DFT results

HSE06 run on IrSr2O4 (I4/mmm, no. 139) finished: mean atomic volume = 14 Å³ per atom; vs experiment: IrSr2O4 (I41/acd): volume 13.89 Å³/atom (diffraction)
mBJ run on HfAg2TeO6 (Fm-3m, no. 225) (remark: doubtful) finished: hole eff. mass (directional harmonic avg.) = 2.728 m₀
MS1 run on ordered PbGe0.4Sn0.6 (Imm2, no. 44), -1% biaxial strain in the (010) plane finished: DOS near E_F (about ±0.2 eV) = 0.198 states/eV per atom
PBEsol run on Ge3S2Te4 (P3m1, no. 156), at 1 GPa finished: DOS near E_F (about ±0.2 eV) = 0.661 states/eV per atom
r2SCAN run on PbMg2GeO4 (Cm, no. 8) (remark: doubtful) finished: hole eff. mass (directional harmonic avg.) = 2.748 m₀
evGW@r2SCAN run on Ti2ZrSr3O9 (Cmmm, no. 65), at 6 GPa finished: calculated band gap E_g = 4.8 eV
HSE06+D3 run on TaF5 (P4/n) finished: mean atomic volume = 15 Å³ per atom; vs experiment: TaF5 (C2/m): volume 14.23 Å³/atom (diffraction)
mTASK run on Cr5Co3 (Cmmm) (remark: doubtful) finished: total magnetic moment per atom = 0.6 Bohr magnetons per atom